{"formula": "cubic boron arsenide", "sg": "F4̄3m", "case": "uniaxially strained by -2.25% along [110]", "experiment": "unstrained BAs (F-43m): volume 13.63 Å³/atom (diffraction)", "xc": "optB88-vdW", "volume [Å³ per atom]": 14}
{"formula": "cubic lithium nickel silicide (LiNi₂Si)", "sg": "Fm3̄m", "xc": "SevenNet-0 (machine-learned potential)", "volume [Å³ per atom]": 11}
{"formula": "chalcopyrite AGSe", "experiment": "volume 24.26 Å³/atom (diffraction)", "xc": "PET-OMAD-S (machine-learned potential)", "volume [Å³ per atom]": 24}
{"formula": "monoclinic ordered Cd₀.₂₅Zn₀.₇₅O", "sg": "Cm", "xc": "GGA-PBEsol", "volume [Å³ per atom]": 13}